RbAgO (I4/mmm): calculated and measured properties

### Lattice constant c
| source | value | notes |
|---|---|---|
| PBE | 5.906 Å | calculated |
| r2SCAN | 5.802 Å | calculated |
| PBEsol | 5.777 Å | calculated |
| expt. | 5.67 Å | diffraction |

### Lattice constant a
| source | value | notes |
|---|---|---|
| PBEsol | 9.95 Å | calculated |
| PBE | 10.2 Å | calculated |
| r2SCAN | 10.05 Å | calculated |
| expt. | 10.025 Å | diffraction |

### Volume
| source | value | notes |
|---|---|---|
| PET-OMat-S (machine-learned potential) | 25.52 Å³/atom | calculated |
| MACE-MPA-0+D3(BJ) (machine-learned potential) | 24.55 Å³/atom | calculated |
| HSE06 | 25.02 Å³/atom | calculated |
| SevenNet-0 (machine-learned potential) | 25.86 Å³/atom | calculated |
| PBEsol | 23.84 Å³/atom | calculated |
| r²SCAN+rVV10 | 23.68 Å³/atom | calculated |
| PBE+D4 | 24.95 Å³/atom | calculated |
| PET-OMAD-S (machine-learned potential) | 23.9 Å³/atom | calculated |
| LDA | 22.7 Å³/atom | calculated |
| SevenNet-0+D3(BJ) (machine-learned potential) | 24.46 Å³/atom | calculated |
| PET-OMAD-S+D3(BJ) (machine-learned potential) | 22.52 Å³/atom | calculated |
| TPSS | 25.32 Å³/atom | calculated |
| r2SCAN | 24.4 Å³/atom | calculated |
| PBE | 25.61 Å³/atom | calculated |
| expt. | 23.74 Å³/atom | diffraction |